With DFT-r2SCAN, we obtain for CdHg5S6 [P1] a V/N of 24.6 Å3/atom.
With DFT (LDA), we obtain for SnCuNi2 [Amm2] an average DOS within approximately ±0.2 eV of the Fermi level of 0.629 states/eV per atom.
Calculations on Nb2TaC3 [Cm] with DFT-PBE (remark: doubtful: it includes the strain energy of another functional's geometry) yield an E_f of -0.54 eV atom⁻¹.
Calculations on TiNb2N3 [P4/mmm] (+3.38% shear strain between [110] and [001]) with DFT-PBEsol yield a theoretical band gap E_g of 0.00 eV.
With CHGNet 0.3.0 (machine-learned potential), we obtain for VZrN2 [P4/mmm] (+2.25% uniaxial deformation along [110]) a strain energy of 3.279 meV atom⁻¹ and a stress along the uniaxial loading direction (positive for tension) of 3.971 GPa.
With DFT-PBEsol, we obtain for ZnBa2N2 [I4/mmm] (-3% isotropic strain within the (100) plane) a V/N of 21.0 Å3/atom. In the lab, unstrained ZnBa2N2 (I4/mmm) shows a volume of 22.51 Å³/atom (diffraction).
Calculations on AlGa2As3 [P3m1] (+2.4% isotropic strain within the (0001) plane) with DFT-r2SCAN yield a strain energy of 13.54 meV atom⁻¹ and a mean in-plane stress σ_∥ (positive = tensile) of 3.757 GPa.
With SCAN, we obtain for MoSSe [P-6m2] (-1.6% uniaxial deformation along [1-100]) a theoretical minimum direct energy gap of 0.967 eV.
With DFT-r2SCAN, we obtain for SbTiNbO6 [P-1] (+1% equibiaxial strain in (001), other strain components zero) an orientationally averaged effective hole mass (harmonic average) of 1.083 m0, a strain energy of 1.720 meV atom⁻¹ and a mean in-plane stress σ_∥ (positive = tensile) of 2.669 GPa.
Calculations on Sr2TiN2Br2 [I4/mmm] (at 20 GPa) with DFT-HSE06 yield a theoretical band gap E_g of 1.10 eV.
Calculations on ordered Mg0.5Zn0.5O [R-3m] with WC yield a theoretical band gap E_g of 2.83 eV. In the lab, Mg0.5Zn0.5O (alloy, P63mc) shows a band gap of 4.5 eV (film).
With SevenNet-l3i5 (machine-learned potential), we obtain for NaKH2O2 [Pm] a V/N of 14.6 Å3/atom.
Calculations on GeS2 [P63/mmc] with DFT-r2SCAN yield an average DOS within approximately ±0.2 eV of the Fermi level of 0.328 states/eV per atom.
With HSE06@PBE, we obtain for ordered Ga0.625Al0.375Se [P3m1] a theoretical minimum direct energy gap of 1.949 eV.
Calculations on ZrTiSn2Te8 [P2/m] with DFT (LDA) yield an E_f of -0.43 eV atom⁻¹.
With DFT-r2SCAN, we obtain for CoPd3GeSi3 [Pm] (remark: doubtful: it includes the strain energy of another functional's geometry) an E_f of -0.44 eV atom⁻¹.
With SevenNet-0 (machine-learned potential), we obtain for NiCoHf3Si3 [Amm2] an incompressibility of 171 GPa.
With DFT-PBE, we obtain for PbLi3 [Fm-3m] a V/N of 18.8 Å3/atom. In the lab, PbLi3 (Fm-3m) shows a volume of 18.69 Å³/atom (diffraction).
Calculations on ordered Mo0.5W0.5S2 [P-6m2] (+2% equibiaxial strain in (0001), other strain components zero) with PBE+D3(BJ) yield a mean nearest-neighbor separation of 2.418 angstrom, a min. W–1NN distance of 2.421 angstrom and a maximum first-shell W–neighbour separation r_max of 2.421 angstrom.
Calculations on AgBa2Sb [Fm-3m] (shear strain of +2.25% between the [110] and [001] directions) with DFT-PBE yield a strain energy of 0.917 meV atom⁻¹ and a τ_shear of 0.357 GPa.
Calculations on VHfN2 [P-6m2] with PET-OMat-S (machine-learned potential) yield an incompressibility of 271 GPa.
With DFT-PBE, we obtain for BaTiO2S [Pm] (-0.8% uniaxial strain along [010]) a unit cell dimension a of 4.920 angstrom, a b-axis length of 3.756 angstrom, a c of 5.017 angstrom, a density ρ of 4.464 g/cc, a mean nearest-neighbor separation of 2.111 angstrom and a min. O–1NN distance of 1.742 angstrom.
Calculations on Al2LuLaO6 [I-42m] with DFT-PBE yield a V/N of 10.5 Å3/atom.
Calculations on NiPdPtCo [Pmmm] with DFT-PBEsol (remark: without LO-TO splitting) yield a maximum zone-center phonon frequency (no LO-TO splitting) of 254 cm-1.
Calculations on ordered GaP0.5As0.5 [P3m1] (-0.8% uniaxial deformation along [0001]) with HSE06@PBE yield a theoretical band gap E_g of 1.46 eV. In experiments on unstrained GaP0.5As0.5 (alloy, F-43m), the band gap is 2.0 eV (300 K).
Calculations on TiO2-B (+3.6% uniaxial deformation along [010]) with DFT-PBE yield a V/N of 12.4 Å3/atom. Experiment gives unstrained TiO2 (P42/mnm) a volume of 10.41 Å³/atom (diffraction).
Calculations on ordered InP0.4As0.6 [R3m] with PET-OMat-S (machine-learned potential) yield a V/N of 28.3 Å3/atom.
Calculations on VSiC2 [P3m1] (spins antiparallel between neighbouring (10-11) planes) with DFT-PBE yield a net magnetic moment μ of 0.00 Bohr magnetons per atom.
Calculations on FeSi [Fm-3m] with revPBE (remark: not the ground state) yield a net magnetic moment μ of 0.58 Bohr magnetons per atom. Measurements on FeSi (phase not stated) find a saturation moment per atom of 0.1 μB (5 K, disordered alloy, per Fe atom, magnetisation measurements).
Calculations on BaSrHf2O6 [P4/mmm] with HSE06@PBE yield a theoretical band gap E_g of 5.41 eV.
With DFT-PBE, we obtain for YGaO3 [R-3c] (using the GaInO3 cell parameters) a mean nearest-neighbor separation of 2.020 angstrom and a mean distance d_avg of the 3 nearest atoms from the Y site of 2.194 angstrom.
Calculations on ordered Hf0.6Ti0.4N [C2/m] (-1.5% isotropic strain within the (100) plane) with DFT-r2SCAN yield an average DOS within approximately ±0.2 eV of the Fermi level of 0.375 states/eV per atom.